DFT results

CaAl4O7 (space group C2/c) | DFT (r2SCAN) | orientationally averaged static dielectric constant ε(0) 8.5 | mean polar phonon frequency 64 meV | mean energy of the phonon modes ⟨E_ph⟩ 58 meV; vs experiment: static permittivity = 8.45 (powder, microwave dielectric measurement)
Sr6YAlB6O18 (space group R-3) | DFT (r2SCAN) | orientationally averaged static dielectric constant ε(0) 10.3 | mean polar phonon frequency 57 meV | mean energy of the phonon modes ⟨E_ph⟩ 60 meV
chalcopyrite GaAgS2 (space group I-42d) | DFT (r2SCAN) | orientationally averaged static dielectric constant ε(0) 9.1 | mean polar phonon frequency 38 meV | mean energy of the phonon modes ⟨E_ph⟩ 24 meV; vs experiment: static permittivity = 8.37 (chalcopyrite)
Al2GeSe (space group I-42d) | DFT (r2SCAN) | orientationally averaged static dielectric constant ε(0) 12.2 | mean polar phonon frequency 39 meV | mean energy of the phonon modes ⟨E_ph⟩ 27 meV
CdCu2GeSe3S (space group Cm) | DFT (r2SCAN) | orientationally averaged static dielectric constant ε(0) 13.6 | mean polar phonon frequency 25 meV | mean energy of the phonon modes ⟨E_ph⟩ 19 meV
marcasite-type RuTe2 (space group Pnnm) | DFT (r2SCAN) | orientationally averaged static dielectric constant ε(0) 24.1 | mean polar phonon frequency 29 meV | mean energy of the phonon modes ⟨E_ph⟩ 20 meV
ordered Mg0.5Zn0.5Se (space group P-4m2) | DFT (r2SCAN) | orientationally averaged static dielectric constant ε(0) 8.0 | mean polar phonon frequency 35 meV | mean energy of the phonon modes ⟨E_ph⟩ 22 meV
alpha-CdP2 | DFT (r2SCAN) | orientationally averaged static dielectric constant ε(0) 10.7 | mean polar phonon frequency 24 meV | mean energy of the phonon modes ⟨E_ph⟩ 29 meV